How well do first-principles methods describe C18H16IS8 (P-1)?

Volume. Calculations give 12.2 Å³/atom with r2SCAN+rVV10. Experiment gives 12.78 Å³/atom (293 K, diffraction).